Volume, by material and method

### Na3PO2S2 (Pbca)
| source | value | notes |
|---|---|---|
| r²SCAN | 17.97 Å³/atom | calculated |
| expt. | 18.17 Å³/atom | diffraction |

### alpha-Bi2O3
| source | value | notes |
|---|---|---|
| HSE06 | 17.05 Å³/atom | calculated |
| LDA | 15.68 Å³/atom | calculated |
| PBE0 | 17.02 Å³/atom | calculated |
| PBE | 17.33 Å³/atom | calculated |
| PET-OMATPES (a learned potential that was trained on r2SCAN), at its own relaxed structure and not DFT's | 16.42 Å³/atom | calculated |
| expt. | 16.51 Å³/atom | diffraction |
| expt. | 16.47 Å³/atom | diffraction |

### C9H10O4 (P-1)
| source | value | notes |
|---|---|---|
| r2SCAN+rVV10 | 8.5 Å³/atom | calculated |
| expt. | 8.94 Å³/atom | 100 K, diffraction |

### C7H4N2O2Se (P21)
| source | value | notes |
|---|---|---|
| r2SCAN+rVV10 | 11.55 Å³/atom | calculated |
| expt. | 12.51 Å³/atom | 273 K, diffraction |
| expt. | 12.51 Å³/atom | 273 K, diffraction |

### C4H6FO6Tb (C2/m)
| source | value | notes |
|---|---|---|
| r2SCAN+rVV10 | 9.44 Å³/atom | calculated |
| expt. | 10.01 Å³/atom | 293 K, diffraction |

### PtMn3 (Pm-3m)
| source | value | notes |
|---|---|---|
| PBE | 12.07 Å³/atom | calculated |
| PBEsol | 11.59 Å³/atom | calculated |
| SevenNet-l3i5 (machine-learned potential) | 12.38 Å³/atom | calculated |
| expt. | 14.08 Å³/atom | diffraction |

### Cs4Co3F10 (Cmce)
| source | value | notes |
|---|---|---|
| HSE06 | 18.91 Å³/atom | calculated |
| expt. | 18.42 Å³/atom | 293 K, diffraction |

### monoclinic CuF2 (P21/c)
| source | value | notes |
|---|---|---|
| LDA | 10.8 Å³/atom | calculated |
| PBE | 12.21 Å³/atom | calculated |
| PBEsol | 11.47 Å³/atom | calculated |
| HSE06 | 11.83 Å³/atom | calculated |
| PBE0 | 11.79 Å³/atom | calculated |
| expt. | 11.57 Å³/atom | diffraction |